Q: What does PBE give for TiGeO4 (P-421m, no. 113)?
A: The enthalpy of formation is -2.3 eV per atom.

Q: What does PET-OMat-S (machine-learned potential) give for a freestanding sheet of CrCoSeTe?
A: The enthalpy of formation is -0.2 eV per atom.

Task: estimate the WC result for a freestanding sheet of CdHgBr4.
Answer: enthalpy of formation -0.9 eV per atom

Task: estimate the rSCAN result for Ta2CrMoP4 (P3m1, no. 156) (remark: doubtful: it includes the strain energy of another functional's geometry).
Answer: enthalpy of formation -0.8 eV per atom

Q: What does PBE give for LuMnGe (Pnma, no. 62)?
A: The enthalpy of formation is -0.5 eV per atom.

Task: estimate the PET-OMAD-S (machine-learned potential) result for Sc3C2Cl (P-3m1, no. 164).
Answer: enthalpy of formation -1.1 eV per atom

Experiment gives MgTiO3 (R-3) a formation enthalpy of -1572 kJ/mol (powder, 298 K, quoted from thermochemical tables).
Task: estimate the SCAN result for MgTiO3 (I4/mcm, no. 140) (remark: doubtful: it includes the strain energy of another functional's geometry).
Answer: enthalpy of formation -3.1 eV per atom

Task: estimate the PET-OMat-S (machine-learned potential) result for Hf2TiRuN4 (Pmmm, no. 47).
Answer: enthalpy of formation -1.2 eV per atom

Task: estimate the MACE-MPA-0 (machine-learned potential) result for CoRu3 (R-3m, no. 166).
Answer: enthalpy of formation 0.2 eV per atom

Task: estimate the PBE result for YHF2 (P4/mmm, no. 123).
Answer: enthalpy of formation -2.8 eV per atom

Task: estimate the LDA result for Ni2SiGe (Pmc21) (remark: doubtful: it includes the strain energy of another functional's geometry).
Answer: enthalpy of formation -0.5 eV per atom

In the lab, GeS2 (phase not stated) shows a formation enthalpy of -125.4 kJ/mol (298 K).
Task: estimate the r²SCAN+D3(BJ) result for GeS2-II (remark: doubtful: it includes the strain energy of another functional's geometry).
Answer: enthalpy of formation -0.5 eV per atom

Task: estimate the MACE-MPA-0 (machine-learned potential) result for CuAlSn2O6 (R3, no. 146).
Answer: enthalpy of formation -1.8 eV per atom

Task: estimate the LDA result for CaSnO2 (P4mm, no. 99).
Answer: enthalpy of formation -2.3 eV per atom

Task: estimate the PBE+U result for V3Mn9O16 (C2, no. 5).
Answer: enthalpy of formation -2.1 eV per atom

Task: estimate the SevenNet-l3i5+D3(BJ) (machine-learned potential) result for RbKO (P4/nmm, no. 129).
Answer: enthalpy of formation -1.0 eV per atom

Task: estimate the PBE result for Ni4MnCu3 (I4/mmm, no. 139).
Answer: enthalpy of formation 0.0 eV per atom

Q: What does PET-OMat-S (machine-learned potential) give for Sr2Bi2Se5 (P-3m1) (remark: doubtful: it includes the strain energy of another functional's geometry)?
A: The enthalpy of formation is -1.1 eV per atom.

Q: What does PBEsol give for MnFeCoNi (P4mm, no. 99)?
A: The enthalpy of formation is 0.0 eV per atom.

Q: What does MACE-MPA-0 (machine-learned potential) give for W3P (I-42m, no. 121)?
A: The enthalpy of formation is -0.1 eV per atom.

In experiments on V2O5 (orthorhombic, Pmmn), the formation enthalpy is -1551 kJ/mol, or -2.296 eV/atom (298 K).
Q: What does PBEsol give for V2O5 (Pbam, no. 55)?
A: The enthalpy of formation is -2.3 eV per atom.

Q: What does PET-OMat-S (machine-learned potential) give for InGa2AlAs4 (Pm, no. 6)?
A: The enthalpy of formation is -0.3 eV per atom.

Task: estimate the revPBE result for Mg3ZnO4 (R-3m, no. 166) (remark: doubtful: it includes the strain energy of another functional's geometry).
Answer: enthalpy of formation -2.2 eV per atom

Task: estimate the PBEsol result for Fe2Pt (R32, no. 155).
Answer: enthalpy of formation 0.0 eV per atom